Calculated properties

compound, space group, case, measured, method, remark, result
CaCuAl, I4/mmm, "(100)-oriented surface, thickness t = 4.3 Å", -, MACE-MPA-0 (machine-learned potential), -, surface energy 0.81 J/m²
Pd8InGa2, Immm, "(001)-oriented surface, thickness t = 18.2 Å", -, HSEsol, -, theoretical band gap 0.00 eV
Co4Ni, Immm, "(001)-oriented surface, thickness t = 12.2 Å", -, PET-OMat-S (machine-learned potential), -, surface energy 2.55 J/m²
BaFeRhP2, I-4m2, -, -, r2SCAN, -, elastic constant C33 131.6 GPa; elastic constant C44 42.78 GPa; Poisson's ratio (Hill average) 0.253; longitudinal speed of sound in a polycrystal 5.288 km/s; transverse speed of sound in a polycrystal 3.042 km/s; elastic Debye temperature 377.6 K
Mo6BiSe8, R-3, -, -, r2SCAN, -, lattice constant a 9.626 Å; lattice constant c 11.88 Å
BaPdSi3, I4mm, -, -, AM05, doubtful: it includes the strain energy of another functional's geometry, formation energy -0.60 eV per atom
RhAl5, I4/mcm, -, -, PBEsol, -, density of states within about 0.4 eV of the Fermi level 0.339 states/eV per atom
Sc5Ag4Zn, P4/mmm, "(110)-oriented surface, thickness t = 4.8 Å", -, PBEsol, -, work function 3.67 eV
KNa3OBr2, Immm, -, -, PBEsol, doubtful, hole mass (harmonic mean over directions) 1.400 m_e
PdNi2Sn4, C2/m, "(001) surface, 5.1 Å film", -, SG4, -, work function 4.26 eV
ZrIrPt2, P4/mmm, "substitutional Nb on the Zr site (Nb_{Zr}), on 1 of 8 sublattice sites", -, HSE06, -, density of states within about 0.4 eV of the Fermi level 0.418 states/eV per atom
Rb2RuCl5Br, I4mm, "(100) surface, 3.5 Å film", -, HSE06, -, theoretical band gap 1.88 eV
Be5Zn5S8Te2, Cm, -, -, HSE06, -, theoretical widest gap near the Fermi level 1.913 eV; theoretical gap between filled and empty levels 1.913 eV
RbMnVBr6, P312, "(11-20)-oriented surface, thickness t = 10.0 Å", -, PBEsol, -, density of states within about 0.2 eV of the Fermi level 0.570 states/eV per atom; spin polarisation near the Fermi level 100 %; largest spin moment on one atom 4.470 μB
Pd2AgSn4, R-3m, "Sb substituting for Sn (10-fold site), 1 in 16", -, LDA, -, density of states within about 0.4 eV of the Fermi level 0.387 states/eV per atom
Sc6Sb5Te, C2/m, "(010)-oriented surface, thickness t = 12.3 Å", -, HSE06, -, density of states within about 0.2 eV of the Fermi level 0.299 states/eV per atom
magnesium germanium phosphide, I-42d, "substitutional Au on the Mg site (Au_{Mg}), on 1 of 10 sublattice sites", -, r2SCAN, -, lattice constant a 5.764 Å; lattice constant c 10.54 Å; mean distance from the doped site to its 4 nearest neighbours 2.450 Å; change in volume per atom -0.751 %
Rh2Ga2Ge, P-3m1, "(10-10)-oriented surface, thickness t = 3.6 Å", -, PBEsol, -, density of states within about 0.2 eV of the Fermi level 0.676 states/eV per atom
Mg3Zn3S2Te4, Cm, "neutral Te-on-Zn antisite (Te_{Zn}) (site 2 of 3), 36 atoms per supercell", -, r2SCAN, -, theoretical widest gap near the Fermi level 1.124 eV; theoretical gap between filled and empty levels 1.124 eV
Ta2Mo2Se5Te3, P3m1, "substitutional I on the Te site (I_{Te}) (site 1 of 3), on 1 of 9 sublattice sites", -, MACE-MPA-0 (machine-learned potential), doubtful: it includes the strain energy of another functional's geometry, substitution energy 0.03 eV
ScMoO2, R-3m, "(11-20)-oriented surface, thickness t = 6.0 Å", -, HSE06, -, ionization potential 1.87 eV
NaZnP, P6_3/mmc, "substitutional Ga on the Zn site (Ga_{Zn}), on 1 of 8 sublattice sites", -, PBEsol, "doubtful: the moment doesn't fit the electron count, so bands are partly filled on this k-mesh", net spin moment of the cell 0.524 μB; largest spin moment on one atom 0.044 μB
Cu3Al4, R-3m, -, -, TASK, -, theoretical band gap 0.00 eV
majindeite (Mg2Mo3O8), -, "substitutional Cd on the Mo site (Cd_{Mo}), on 1 of 6 sublattice sites", -, MGGAC, doubtful: this method may have relaxed the cell to another structure than the given one, theoretical widest gap near the Fermi level 0.882 eV; theoretical gap between filled and empty levels 0.882 eV
La3Rh2In3, P-1, -, -, mBEEF, -, density of states within about 0.4 eV of the Fermi level 0.516 states/eV per atom
Ga3Al3NAs5, Pm, -, -, HSE06, -, density of states within about 0.4 eV of the Fermi level 0.009 states/eV per atom
InB4N4P, R3m, -, -, LDA, doubtful: it includes the strain energy of another functional's geometry, formation energy -0.62 eV per atom
barium disulfide, C2/c, -, -, PBEsol, -, mean electronic relative permittivity 5.516; long-wavelength refractive index (mean over directions) 2.349
Sc2Pt4AlGe, Amm2, "neutral Pt-site vacancy (V_{Pt}) (next to 1 Al, 2 Ge, 4 Pt and 4 Sc), 24 atoms per supercell", -, HSE06, -, density of states within about 0.4 eV of the Fermi level 0.252 states/eV per atom
SrSeO3, Pnma, -, "SrSeO3 (P21/m): volume 15.29 Å³/atom (295 K, diffraction)", r2SCAN, -, volume 15.3 Å³ per atom
MgSe2, Pnnm, "neutral Se-on-Mg antisite, 24-atom cell, Se-rich", -, r2SCAN+D3(BJ), -, formation energy 1.75 eV
In8TeS2Se5, Pm, "2D slab, N = 2 layers", -, rVV10, doubtful, ionization potential 5.60 eV